DFT results

PBEsol predicts that InBSb2 in P3m1, No. 156 has a volume of 25.3 Å³/atom.
PBEsol gives ScInO3 in R3c, No. 161 a volume of 12.1 Å³/atom.
LDA gives IrCu2 in I4/mmm, No. 139 a volume of 12.0 Å³/atom.
PET-OMat-S+D3(BJ) (machine-learned potential) gives In8N5P3 in P3m1, No. 156 (-3% biaxial strain in the (0001) plane) a volume of 18.4 Å³/atom.
PBE predicts that Zn2SnSiO6 in R3 (+1.2% biaxial strain in the (0001) plane) has a volume of 10.8 Å³/atom.
Experiment gives Ag (Fm-3m) a volume of 17.05 Å³/atom (293 K, diffraction). PBE+D3 gives Ag in Fm-3m a volume of 16.7 Å³/atom.
vdW-DF-cx gives TiIn in Pm-3m a volume of 18.9 Å³/atom.
PBEsol predicts that titanium orthosilicate (TiSiO4) in Pmma, No. 51 has a volume of 20.6 Å³/atom.